1. Ti2W2CN3 (space group Pmm2): PET-OMAD-S (machine-learned potential) heat of formation -0.75 eV atom⁻¹
2. Ga2CS (space group I-42d): PET-OMat-S+D3(BJ) (machine-learned potential) (remark: without LO-TO splitting) highest optical phonon frequency at Γ 701 cm⁻¹
3. zinc titanium oxide Zn2TiO4 (space group C2/m): MACE-MPA-0 (machine-learned potential) V/N 12.1 Å3/atom [experimental value: Zn2TiO4 (P4322): volume = 10.81 Å³/atom (diffraction)]
4. ordered CuGaSe1.5S0.5 (space group C2), external pressure of 4 GPa: DFT-LDA (remark: without LO-TO splitting) highest optical phonon frequency at Γ 361 cm⁻¹
5. BaAgI5Br (space group P1): r2SCAN meta-GGA lowest zone-centre optic mode frequency (negative when imaginary) 26.86 cm⁻¹
6. Ce2TeH4 (space group R-3m): HSE06 hybrid DFT maximum atom-resolved spin moment 0.925 Bohr magnetons
7. cubic double perovskite Sr2AlTaO6: DFT (PBEsol) calculated direct gap Eg,dir 3.651 eV
8. Sr-Hg-Sn compound SrHgSn (space group P63mc), +2% strain along [0001], no Poisson relaxation: r2SCAN+SOC N(E) within ~0.2 eV of EF 0.121 states/eV per atom, total energy per atom referenced to zero strain 0.795 meV/atom, σ_uniaxial (tensile > 0) 0.402 GPa
9. Zr4N (space group Pm-3m): PET-OMAD-S (machine-learned potential) heat of formation -0.82 eV atom⁻¹
10. calcium magnesium gallium nitride CaMg2Ga2N4 (space group Cm): HSEsol calculated band gap 2.82 eV
11. magnesium hafnium nitride MgHfN2 (space group Pnma): DFT (PBEsol) calculated band gap 1.55 eV
12. ordered LiIn0.5Al0.5Se0.5S1.5 (space group P1), (001)-plane biaxial strain: -0.8%: DFT (PBEsol) lowest zone-centre optic mode frequency (negative when imaginary) 81.80 cm⁻¹
13. Nb-V-Al compound NbVAl2 (space group I4/mmm): DFT (PBEsol) lowest zone-centre optic mode frequency (negative when imaginary) 176.4 cm⁻¹
14. zirconium titanium nitride ZrTi2N3 (space group P-6m2): r2SCAN+SOC N(E) within ~0.4 eV of EF 0.339 states/eV per atom
15. lithium strontium arsenide LiSrAs (space group P4/nmm): PET-OMat-S (machine-learned potential) elastic constant C44 31.05 GPa, polycrystalline Poisson's ratio ν (Hill average) 0.202, longitudinal wave speed cL in a polycrystal 4.419 km s⁻¹, S-wave velocity of the polycrystalline material 2.700 km s⁻¹, elastic Debye temperature θD 309.2 K
16. scheelite-type BaMoO4 (space group I41/a): DFT (PBEsol) (remark: without LO-TO splitting) highest optical phonon frequency at Γ 892 cm⁻¹ [experimental value: highest zone-centre phonon = 892 cm⁻¹ (spontaneous Raman)]
17. SrVF6 (space group R-3m): revTPSS net spin moment 0.12 μ_B/atom
18. ZrSi2C3 (space group Imm2), ε_[010] = -1.5%, uniaxial: vdW-DF calculated direct gap Eg,dir 0.678 eV
19. Sn3Ge2C (space group I-4m2): PET-OMAD-S (machine-learned potential) (remark: without LO-TO splitting) highest optical phonon frequency at Γ 452 cm⁻¹
20. γ-FeSi2, (001) plane strained biaxially by +3.6%, remaining dimensions unchanged: DFT (PBEsol) (remark: doubtful: differences from other cells or methods may come from unequal k-meshes, smearings or other settings) lowest zone-centre optic mode frequency (negative when imaginary) 260.0 cm⁻¹
21. rubidium copper sulfide RbCuS (space group I4/mmm), initial space group I-4m2: HSE06 hybrid DFT calculated band gap 2.63 eV
22. Ba3Pd3Zn3GaSi2 (space group Cm): N12 N(E) within ~0.4 eV of EF 0.556 states/eV per atom
23. Mg3Se2Te (space group Imm2): B3LYP V/N 29.4 Å3/atom
24. sodium thallium zinc sulfide NaTlZnS2 (space group C2/m), keeping the NaTlCdS2 lattice: r2SCAN meta-GGA (remark: without LO-TO splitting) highest optical phonon frequency at Γ 274 cm⁻¹